First-principles data

Task: estimate the DFT (PBE) result for the ordered Sn0.25Si0.25Ge0.5(100) surface [C2/m, #12] (13.7 Å layer with hydrogen surface passivation).
Answer: excess energy per unit surface area vs. the bulk and free H2 molecules 0.269 J m⁻²

Q: What does DFT (PBE) give for the rocksalt ScSb(001) surface [Fm-3m, #225] (17.6-Å-thick slab)?
A: The mean NN distance is 2.909 Å, the slab thickness between the outermost nuclei is 14.99 Å and the min. internuclear distance is 2.844 Å.

Task: estimate the r2SCAN meta-GGA result for the Rh(111) surface (8.8-Å-thick slab).
Answer: specific surface energy 2.29 J m⁻²

Q: What does DFT (PBEsol) give for the Al2AsBi(11-20) surface [P3m1, #156] (8.5-Å-thick slab)?
A: The mean NN distance is 2.516 Å, the slab thickness between the outermost nuclei is 7.550 Å and the min. internuclear distance is 2.429 Å.

Q: What does DFT (PBE) give for the Ni2MnGa(100) surface [I4/mmm, #139] (5.7-Å-thick slab)?
A: The magnetic moment per atom is 1.10 μ_B/atom.

Q: What does r2SCAN meta-GGA give for a freestanding sheet of GeS2 [P42/nmc, #137] (4-layer-thick film)?
A: The ionization potential (IP) is 5.90 eV.

Q: What does DFT (PBE) give for chalcopyrite ZnGeAs2?
A: The shear modulus (VRH average) is 37.07 GPa, the Young's modulus (Voigt–Reuss–Hill average) is 92.29 GPa, the elastic stiffness constant C11 is 94.51 GPa, the elastic stiffness constant C12 is 42.78 GPa, the elastic stiffness constant C13 is 43.43 GPa and the elastic stiffness constant C33 is 93.87 GPa.

Q: What does DFT (PBEsol) give for ordered In0.2Al0.8P0.5Sb0.1As0.4 [Cm, #8]?
A: The mean atomic volume is 23.6 Å^3/atom.

Q: What does DFT (PBE) give for AgFeMo2O8 [P2, #3] (remark: not the ground state)?
A: The largest on-site spin moment is 3.589 μ_B.

Task: estimate the DFT (PBE) result for a Ta substitutional on Ca (TaCa) in CaN2 [I4/mmm, #139] (1 out of 8).
Answer: D(E) averaged from about 0.4 eV below to about 0.4 eV above EF 0.444 states/eV per atom

Q: What does HSE06@PBE give for 3C-SiC?
A: The calculated energy band gap is 2.28 eV.
Experimentally, it has a band gap of 2.42 eV (2 K).

Q: What does DFT (PBEsol) give for the (11-20) surface of PbSnTe2 [R-3m] (4.5 Å film)?
A: The conduction band minimum below the vacuum level is 3.73 eV.

Q: What does DFT-LDA give for a Pb substitutional on In (PbIn) (next to 1 In and 3 Te) in ordered In0.75Ga0.25Te0.5Se0.5 [P3m1, #156] (1 out of 12) (remark: doubtful: the moment doesn't fit the electron count, so bands are partly filled on this k-mesh)?
A: The calculated E_LUMO − E_HOMO is 0.000 eV.

Task: estimate the rev-vdW-DF2 result for a neutral native Y interstitial (Y(i)) in YInN2 [P4/mmm, #123] (supercell size: 32 atoms).
Answer: D(E) averaged from about 0.4 eV below to about 0.4 eV above EF 0.136 states/eV per atom

Task: estimate the DFT (PBE) result for the Na2S(110) surface [Fm-3m, #225] (6.8-Å-thick slab).
Answer: conduction band minimum below the vacuum level 2.40 eV

Q: What does DFT (PBE) give for a neutral Sn-on-Mo antisite (SnMo) in Mo6SnS8 [R-3, #148] (supercell size: 30 atoms) (remark: doubtful: the average over energy may be far from the value at the Fermi level itself, and can even change the other way)?
A: The D(E) averaged from about 0.4 eV below to about 0.4 eV above EF is 0.350 states/eV per atom.